Computed values

At the r²SCAN level, AgZnCdTlS4 (space group I-4) shows a mean atomic volume of 23.8 Å³ per atom. At the r²SCAN level, the point defect V(Pd)[0] in SrPd2Au4 (space group I4/mmm) (supercell size: 28 atoms) shows an average nearest-neighbor outward relaxation at the defect site of -0.015 Å and a displacement d_max of the most displaced host atom of 0.110 Å. At the GGA-PBEsol level, Cu2Mn2Ga2Se5S (space group P1) (remark: not the ground state) shows a volumetric mass density of 5.116 g/cm^3, an avg. NN distance r_NN of 2.351 Å, a unit-cell edge length a of 6.826 Å, a lattice parameter b of 6.838 Å, a lattice constant c of 6.839 Å and an average distance d_avg from S to the 4 nearest atoms of 2.272 Å. At the r²SCAN level, the point defect Ir(Pt) (next to 8 Pt and 4 W) in WPt6Ni (space group P4/mmm) (1/24 substitution) shows a unit-cell edge length a of 3.915 Å, a lattice constant c of 7.711 Å, an average distance from the dopant site to its 12 nearest neighbors of 2.736 Å and a lattice volume change on a per-atom basis of -0.239 %. At the PET-MAD-S 1.6 (machine-learned potential) level, In6NP3As2 (space group Cm) shows a Hill shear modulus of 30.14 GPa, an aggregate Young's modulus Y (VRH) of 78.73 GPa, a Voigt-Reuss-Hill Poisson ratio ν_VRH of 0.306 and a Vickers hardness H_V from an empirical formula of 4.551 GPa. According to GGA-PBEsol, GdScSb (space group P4/nmm) has a mean atomic volume of 25.3 Å³ per atom. According to GGA-PBEsol, the TiMn2Ga5 (1 0 0) surface (space group I4/mmm) (t_film = 7.6 Å) has a surface energy per unit area of 1.64 J m⁻². According to r2SCAN+D3(BJ), ZrSn2S6 (space group P-31m) has a ΔH_f of -0.95 eV/atom. According to PET-OMat-S (machine-learned potential), the (110) surface of Mn3IrSi (space group P213) (8.8 Å film) has a surface energy per unit area of 2.06 J m⁻². At the r²SCAN level, CaMg2Au2 (space group P4/mmm) shows a unit-cell edge length a of 4.208 Å and a lattice constant c of 6.302 Å. According to LDA, an isolated sheet of 4Hb-tantalum(IV) sulfide (space group P63/mmc) (layer count 3) has a vacuum work function of 5.35 eV. In experiments on TaS2 (P-3m1), the work function is 5.2 eV. According to r2SCAN+D3(BJ), an isolated sheet of ZnTeMoO6 (space group P21212) (layer count 2) has an ionization energy of 8.14 eV. According to r2SCAN+SOC, SrPtZn (space group P4/nmm) has a ΔH_f of -0.72 eV/atom. According to TM, MnRhNiAl (space group F-43m) has a total magnetic moment per atom of 1.16 Bohr magnetons per atom. At the GGA-PBEsol level, a film, in (100) orientation, of Zr2PtSi2Ge (slab thickness of about 8 Å, indexed in the ordered cell, Ge atoms nearest the surface replaced with Sn) shows an avg. NN distance r_NN of 2.562 Å, a height difference Δz between the highest and lowest atoms of 7.288 Å and a nearest-neighbour separation between a substitutional atom and the host film of 2.741 Å. At the PET-OMat-S (machine-learned potential) level, Pb5SSe3Te (space group I4mm) (remark: without LO-TO splitting) shows a highest phonon wavenumber at q = 0 (without LO–TO splitting) of 188 cm^-1. According to r²SCAN, Bi substituting for Ti (7-fold site) in Ti5Se4 (space group I4/m) (20% Bi) has an average distance from the dopant site to its 7 nearest neighbors of 3.097 Å and a lattice volume change on a per-atom basis of 21.34 %. According to r²SCAN, Sr2MgPd3Ge4 (space group P-4m2) has a unit-cell edge length a of 4.390 Å and a lattice constant c of 10.62 Å. At the HSE level, the (11-20) surface of BaSrZn2SiSn (space group P3m1) (4.4 Å film) (remark: doubtful: this k-mesh is coarse for a metal) shows a conduction band minimum below the vacuum level of 2.37 eV. At the r²SCAN level, In12Se3S (space group R-3m) shows a volumetric mass density of 6.480 g/cm^3, an avg. NN distance r_NN of 2.935 Å, a unit-cell edge length a of 7.918 Å, a lattice constant c of 23.31 Å, an average distance d_avg from Se to the 6 nearest atoms of 2.912 Å and an average distance d_avg from S to the 6 nearest atoms of 2.855 Å. According to r²SCAN, the NbW3Mo (0 1 0) surface (space group Fmm2) (t_film = 9.0 Å) has an avg. NN distance r_NN of 2.698 Å, a z_max − z_min of the slab's atomic positions of 6.885 Å and a smallest interatomic separation of 2.667 Å. At the HSE03 level, YSc2Te4 (space group C2/m) shows a calculated band gap E_g of 0.00 eV. According to vdW-DF-cx, the TiVC (1 1 0) surface (space group I41md) (t_film = 4.3 Å) (remark: doubtful: it includes the strain energy of another functional's geometry) has a surface energy per unit area of 2.48 J m⁻². At the HSE12s+SOC level, the CaAl2Si2-type BaMg2As2 (11-20) surface (space group P-3m1) (t_film = 13.4 Å) shows a conduction band minimum below the vacuum level of 2.48 eV. According to r²SCAN, the point defect Bi(Ni) in B2 NiMn (1/16 substitution) has a density of electronic states g(E) within roughly 0.4 eV on either side of the Fermi level of 0.519 states/eV per atom, a spin polarization around the Fermi energy of -38.65 %, a total spin magnetic moment of the cell of 75.33 Bohr magnetons and a maximum atom-resolved spin moment of 3.898 Bohr magnetons. According to HSE, AgInSe2 (space group R-3m) has a density of electronic states g(E) within roughly 0.4 eV on either side of the Fermi level of 0.174 states/eV per atom. According to HSE, an isolated sheet of aluminum oxide chloride has a conduction band minimum below the vacuum level of 3.29 eV. According to vdW-DF-cx, NaAuSe2 (space group P21/c) has a calculated band gap E_g of 0.84 eV. At the GGA-PBEsol level, a neutral Rh vacancy (site 1 of 2) in BaRh2Si9 (space group P-1) (48-atom cell, from the pure elements) shows a formation energy of 4.25 eV. At the r²SCAN level, the point defect Ga(Mo) in A15 Mo3Sn (1/24 substitution) shows a unit-cell edge length a of 5.097 Å, an average distance from the dopant site to its 14 nearest neighbors of 2.974 Å and a lattice volume change on a per-atom basis of 0.220 %. At the HSEsol level, the point defect Ti(Nb) in Nb3Mo5 (space group Im-3m) (1/12 substitution) shows a density of electronic states g(E) within roughly 0.4 eV on either side of the Fermi level of 0.481 states/eV per atom. At the HSE12 level, an isolated sheet of AsSeCl (space group C2/m) (thickness 1 layer) shows a calculated minimum vertical band gap of 2.140 eV and a m_h* (harmonic average over directions) of 0.735 m0.